{"formula": "LaY2GaN", "sg": "P4/mmm", "xc": "r²SCAN", "V/N [Å3/atom]": 23.0}
{"formula": "LaSc2MgCu4", "sg": "R-3m", "xc": "r²SCAN", "V/N [Å3/atom]": 19.1}
{"formula": "KAgCO3", "sg": "Pcca", "xc": "r²SCAN", "V/N [Å3/atom]": 14.3, "measured": "KAgCO3 (Ibca): volume = 14.58 Å³/atom (293 K, diffraction)"}
{"formula": "TiV2Pd9", "sg": "P4/mmm", "xc": "r²SCAN", "V/N [Å3/atom]": 14.7}
{"formula": "PbNp2O8", "sg": "C2/m", "xc": "r²SCAN", "V/N [Å3/atom]": 16.1}
{"formula": "TaNb14Ga", "sg": "P4/mmm", "xc": "r²SCAN", "V/N [Å3/atom]": 17.9}
{"formula": "NiCrTeO6", "sg": "P-31c", "xc": "r2SCAN+U", "V/N [Å3/atom]": 10.6}
{"formula": "Pb2YNpO6", "sg": "P2_1/c", "xc": "r2SCAN+U", "V/N [Å3/atom]": 15.8}